First-principles data

Crystal & Space group & Theory & Average volume per atom [Å3/atom] & experiment \\
\hline
VO2F & Cc & r2SCAN+U+rVV10 & 11.6 & - \\
rhombohedral B6MgV2 & #166 & GGA-PBE & 8.2 & - \\
rhombohedral BaHfLaO6Sc & #146 & r²SCAN & 14.0 & - \\
rocksalt LuTe & #225 & r2SCAN+rVV10 & 27.1 & volume 26.48 Å³/atom (diffraction) \\
monoclinic Ca2LaO6Sb & #14 & r²SCAN & 14.0 & - \\
orthorhombic LaNi5P3 & #63 & r2SCAN+rVV10 & 13.2 & volume 13.62 Å³/atom (diffraction) \\
triclinic AgF6Pb & #2 & HSE & 17.3 & - \\
cubic Hf6Ni14Si9 & #225 & r²SCAN & 12.8 & - \\
orthorhombic K2PdSe2 & #71 & r2SCAN+rVV10 & 26.5 & - \\
monoclinic MoO8P2 & #5 & r2SCAN+U & 12.6 & - \\
triclinic Bi2Br9Rb3 & #1 & r2SCAN+rVV10 & 38.8 & - \\
monoclinic F7Gd2Na & #12 & GGA-PBE & 13.5 & - \\
monoclinic Mo4O11 & #7 & r2SCAN+U & 15.4 & Mo4O11 (Pna21): volume 15.03 Å³/atom (diffraction) \\
triclinic Br4I8Sc2Sn3 & #2 & r2SCAN+rVV10 & 38.0 & - \\
monoclinic F12Fe5 & #12 & GGA-PBE & 13.4 & - \\
rhombohedral EuF3Li & #167 & r²SCAN & 11.4 & - \\